First-principles data

Calculations on CeVO4 (P21/m) with r²SCAN yield a cell volume per atom of 14.3 Å^3/atom. Experimentally, CeVO4 (I41/amd) has a volume of 14.62 Å³/atom (diffraction).
Calculations on CsAgI2 (I4/mcm) with r²SCAN yield a cell volume per atom of 40.5 Å^3/atom.
Calculations on Ni3RuSb3 (P6122) with r2SCAN+rVV10 yield a cell volume per atom of 16.2 Å^3/atom.
Calculations on CuSc2TeO6 (Cm) with r2SCAN+rVV10 yield a cell volume per atom of 11.9 Å^3/atom.
With r²SCAN, we obtain for CuGa3O6 (P21/c) a cell volume per atom of 9.6 Å^3/atom.
With r²SCAN, we obtain for BeB2C2 (P-3m1) a cell volume per atom of 7.9 Å^3/atom.
Calculations on W2Be2C3 (P63/mmc) with r²SCAN yield a cell volume per atom of 8.8 Å^3/atom.
With r²SCAN, we obtain for VMnH4 (P4/mmm) a cell volume per atom of 6.7 Å^3/atom.
Calculations on Ti4CoIr (F-43m) with r²SCAN yield a cell volume per atom of 15.4 Å^3/atom.
With r2SCAN+U, we obtain for CeClF (P42/mmc) a cell volume per atom of 27.5 Å^3/atom.
With r2SCAN+rVV10, we obtain for CoAgAs (Pm) a cell volume per atom of 14.6 Å^3/atom.
Calculations on NiGaTe2 (Pc) with r2SCAN+rVV10 yield a cell volume per atom of 23.9 Å^3/atom.
With r²SCAN, we obtain for InGa5N4 (Cm) a cell volume per atom of 13.8 Å^3/atom.
With r2SCAN+rVV10, we obtain for HfRu2Se6 (Pnnm) a cell volume per atom of 20.2 Å^3/atom.
Calculations on PBr5 (Pmmn) with r2SCAN+rVV10 yield a cell volume per atom of 33.3 Å^3/atom. Measurements on PBr5 (Pbcm) find a volume of 32.83 Å³/atom (diffraction).
Calculations on AgP2 (P21/c) with r²SCAN yield a cell volume per atom of 18.9 Å^3/atom. Measurements on it find a volume of 18.76 Å³/atom (diffraction).
Calculations on V2Mo3S10 (Cmcm) with r2SCAN+rVV10 yield a cell volume per atom of 17.8 Å^3/atom.
Calculations on Nb4Cu3 (P6/mmm) with r²SCAN yield a cell volume per atom of 15.2 Å^3/atom.
Calculations on CdSn2Sb2 (I41/amd) with r2SCAN+rVV10 yield a cell volume per atom of 34.6 Å^3/atom.
With r²SCAN, we obtain for CoGaGe2 (R-3m) a cell volume per atom of 16.6 Å^3/atom.
With r²SCAN, we obtain for GaRhF6 (P21/c) a cell volume per atom of 11.6 Å^3/atom.
Calculations on Fe2Rh (Cmmm) with r²SCAN yield a cell volume per atom of 12.9 Å^3/atom.
Calculations on Bi2VTe5 (Pm) with r2SCAN+rVV10 yield a cell volume per atom of 32.0 Å^3/atom.
With r2SCAN+rVV10, we obtain for SrMgAsF (P4/nmm) a cell volume per atom of 20.5 Å^3/atom.